{"formula": "pyrite PtN₂", "xc": "HISS", "theoretical smallest direct gap [eV]": 3.597, "hole mass (harmonic mean over directions) [m_e]": 0.305}
{"formula": "cinnabar (HgS)", "sg": "P3₂21", "case": "+3% shear, axes [11̄00] and [112̄0]", "lab value": "unstrained HgS (cinnabar (alpha), P3121): band gap 2.1 eV (direct)", "xc": "rev-vdW-DF2", "theoretical smallest direct gap [eV]": 1.159}
{"formula": "BaCaBiBr", "sg": "R-3m", "case": "-3% uniaxial strain along [1-100]", "xc": "rSCAN", "theoretical smallest direct gap [eV]": 2.151}
{"formula": "Hg₂Mg₅S₇", "sg": "I4̄m2", "xc": "HSE06", "theoretical smallest direct gap [eV]": 2.047, "hole mass (harmonic mean over directions) [m_e]": 0.754, "shear modulus (Hill average) [GPa]": 19.90, "Young's modulus (Hill average) [GPa]": 53.69, "elastic constant C11 [GPa]": 92.44, "elastic constant C12 [GPa]": 34.70}
{"formula": "CaCdPH", "sg": "P6₃mc", "case": "(0001) in-plane biaxial strain of +1%", "xc": "TASK", "theoretical smallest direct gap [eV]": 2.380}
{"formula": "LaYAl₂O₆", "sg": "R32", "xc": "LDA", "theoretical smallest direct gap [eV]": 4.588}
{"formula": "Pb₃Ge₅Se₂Te₆", "sg": "Cm", "case": "+0.5% axial strain in the [100] direction", "xc": "HSE06", "theoretical smallest direct gap [eV]": 0.809}
{"formula": "α-CdP₂", "case": "(100) in-plane biaxial strain of +2%", "lab value": "unstrained CdP2 (P43212): band gap 2.06 eV (single crystal, 300 K)", "xc": "PBEsol", "theoretical smallest direct gap [eV]": 1.404}
{"formula": "InGa₃Te₄", "sg": "R3m", "xc": "HSE06+D3", "theoretical smallest direct gap [eV]": 1.025}
{"formula": "Li9BiSb2", "sg": "Immm", "case": "-0.75% biaxial strain in the (001) plane", "xc": "LDA", "theoretical smallest direct gap [eV]": 0.723}
{"formula": "C₂H₉N₄O₄As", "sg": "Cc", "case": "cell parameters taken from C₂H₉N₄O₄P", "xc": "HSE06+D3", "theoretical smallest direct gap [eV]": 6.502}
{"formula": "CsCdCoH₆", "sg": "P312", "case": "under 3 GPa pressure", "xc": "DD-r2SCANH", "theoretical smallest direct gap [eV]": 4.885}
{"formula": "AlGaNb2O8", "sg": "Cm", "xc": "HSE06", "theoretical smallest direct gap [eV]": 5.369}
{"formula": "BaLa₂O₄", "sg": "Cmcm", "case": "+1.5% axial strain in the [100] direction", "xc": "r2SCAN0", "theoretical smallest direct gap [eV]": 5.112}
{"formula": "HCl", "sg": "Pnma", "case": "under 3 GPa pressure", "xc": "HSEsol", "theoretical smallest direct gap [eV]": 7.295, "hole mass (harmonic mean over directions) [m_e]": 1.158}
{"formula": "Ba₄SbTe₂I", "sg": "I4/mmm", "xc": "GW (G0W0 from r2SCAN)", "theoretical smallest direct gap [eV]": 1.654}